Q: What does DFT-HSE06 give for tetragonal AgTlCoCl4 [I-4] (spins parallel)?
A: The largest local magnetic moment (spin contribution) is 2.617 μ_B.

Task: estimate the DFT-r2SCAN result for tetragonal Gd4BiSbN4 [P4/mmm].
Answer: vt (polycrystal) 1.552 km s⁻¹ and elastic Debye temperature θD 185.5 K

Task: estimate the DFT-HSE06 result for tetragonal Cd2STe [I-42d].
Answer: theoretical Eg 1.59 eV

Q: What does DFT-PBEsol give for ZnHfO3 [R3c]?
A: The theoretical Eg is 3.54 eV.

Q: What does DFT-r2SCAN give for orthorhombic SiGeO4 [Cmmm]?
A: The CBM effective mass is 0.36 m0.

Task: estimate the HSEsol result for monoclinic AgCd2AlSe4 [Cm].
Answer: theoretical lowest direct band-gap energy E_dir 1.112 eV

Q: What does DFT-r2SCAN give for rhombohedral Cd5Hg2Te7 [R3m] (+3% biaxial strain in the (0001) plane)?
A: The strain component in the direction normal to (0001) is -2.338 %.

Q: What does MACE-MPA-0 (machine-learned potential) give for cubic UPtCu4 [F-43m]?
A: The E_f is -0.16 eV per atom.

Q: What does DFT-HSE06 give for tetragonal BaLa5S8 [I-4]?
A: The DOS within ~0.4 eV of EF is 0.476 states/eV per atom, the VRH shear modulus G is 24.12 GPa, the VRH-averaged elastic modulus E is 65.08 GPa, the C11 is 100.7 GPa, the C12 is 62.26 GPa and the C13 is 51.43 GPa.

Q: What does DFT-r2SCAN give for triclinic BiPTe2S4 [P1]?
A: The theoretical Eg is 1.34 eV.

Q: What does DFT (LDA) give for TiMoCN [R3m] (at 9 GPa)?
A: The theoretical Eg is 0.00 eV.

Task: estimate the DFT-PBEsol result for tetragonal Ta4CrC4 [I4/m].
Answer: DOS within ~0.2 eV of EF 0.315 states/eV per atom

Task: estimate the DFT-r2SCAN result for orthorhombic GaAl4AsSb4 [Imm2] (at 1 GPa).
Answer: direction-averaged hole mass mh (harmonic mean) 0.191 m0

Q: What does DFT-PBEsol give for tetragonal LiFeSe2 [I-42d] (remark: not the ground state)?
A: The magnetic moment is 0.33 μB/atom.

Q: What does DFT-PBEsol give for monoclinic Na2PdO3 [C2/m]?
A: The elastic Debye temperature θD is 503.2 K.

Task: estimate the DFT-r2SCAN result for CoNiSi2 [Pmn21].
Answer: a-axis lattice constant 3.075 Å, b-axis lattice constant 10.46 Å, length of lattice vector c 5.798 Å, crystal density 6.189 g/cm^3, average nearest-neighbor distance 2.259 Å and minimum distance from Co to its nearest neighbors 2.236 Å

Task: estimate the DFT-r2SCAN result for LiAg2TaSe4 [I-4] (-4.5% uniaxial strain along [100]) (remark: doubtful).
Answer: direction-averaged hole mass mh (harmonic mean) 1.474 m0

Task: estimate the MACE-MPA-0 (machine-learned potential) result for SbNO [Cc].
Answer: VRH shear modulus G 10.83 GPa, VRH-averaged elastic modulus E 29.01 GPa, ν (Hill average) 0.339, polycrystalline longitudinal sound velocity 3.488 km s⁻¹, vt (polycrystal) 1.721 km s⁻¹ and elastic Debye temperature θD 202.4 K

Q: What does DFT-r2SCAN give for tetragonal NbRu3 [I4/mmm]?
A: The reflectivity at 589 nm is 67.38 %, the n(589 nm) is 3.676, the 589 nm extinction coefficient is 4.818, the n(193 nm) is 0.977 and the 193 nm extinction coefficient is 2.710.

Q: What does DFT-HSE06 give for rhombohedral potassium cyanide (KCN) [R3m] (at 10 GPa)?
A: The CBM effective mass is 0.70 m0.

Task: estimate the PET-MAD-S 1.6 (machine-learned potential) result for monoclinic Ba2N6BrF [Pm].
Answer: lowest optical-branch frequency at the BZ center (negative for an imaginary mode) 50.56 1/cm

Q: What does DFT-PBEsol give for orthorhombic calcium orthogermanate (Ca2GeO4) [Ama2] (on the lattice of Sr2GeO4)?
A: The CBM effective mass is 0.40 m0.

Q: What does PET-MAD-S 1.6 (machine-learned potential) give for Al [Fm-3m]?
A: The VRH shear modulus G is 31.26 GPa, the VRH-averaged elastic modulus E is 83.36 GPa, the energy per atom referenced to the Pm-3n structure is -109.2 meV/atom, the ν (Hill average) is 0.334, the polycrystalline longitudinal sound velocity is 6.669 km s⁻¹ and the vt (polycrystal) is 3.334 km s⁻¹.
Experimentally, it has a shear modulus of 25 GPa, a Young's modulus of 70 GPa (bulk), a Poisson's ratio of 0.34, a longitudinal speed of sound of 6300 m/s (typical value) and a transverse speed of sound of 3.08 km/s (293 K, isotropic solid).

Task: estimate the rigid-ion Morse (force field) result for tetragonal Mg2ZnO3 [I4/mmm] (-1% biaxial strain in the (100) plane).
Answer: volume per atom 9.2 Å³/atom

Q: What does MS0 give for tetragonal bismuth antimonate (BiSbO4) [I41/amd]?
A: The E_f is -1.25 eV per atom.

Task: estimate the SevenNet-l3i5 (machine-learned potential) result for Mg6CdAl [P4/mmm].
Answer: C44 7.95 GPa, ν (Hill average) 0.399, polycrystalline longitudinal sound velocity 4.448 km s⁻¹, vt (polycrystal) 1.827 km s⁻¹ and elastic Debye temperature θD 221.5 K

Q: What does DFT-PBEsol give for tetragonal CuHfN2 [I41/amd]?
A: The reflectivity at 589 nm is 16.20 %, the n(589 nm) is 1.522, the 589 nm extinction coefficient is 0.951, the n(193 nm) is 2.067 and the 193 nm extinction coefficient is 1.471.

Q: What does DFT-r2SCAN give for trigonal Ga6P3AsSb2 [P3m1]?
A: The VRH shear modulus G is 42.80 GPa, the VRH-averaged elastic modulus E is 106.2 GPa, the C11 is 130.1 GPa, the C12 is 42.45 GPa, the C13 is 31.03 GPa and the C33 is 147.1 GPa.

Task: estimate the SevenNet-0 (machine-learned potential) result for tetragonal TiTaNiSi5 [P4/mmm].
Answer: volume per atom 14.0 Å³/atom

Q: What does DFT (LDA) give for rhombohedral Ge7SiC8 [R3m] (at 1 GPa)?
A: The DOS within ~0.4 eV of EF is 0.153 states/eV per atom.

Q: What does DFT-r2SCAN give for monoclinic C5H5ClIAs [P21/m] (at 3 GPa) (remark: doubtful)?
A: The CBM effective mass is 1.35 m0.

Q: What does RPA@r²SCAN give for Na3SF [Pm-3m]?
A: The E_f is -1.95 eV per atom.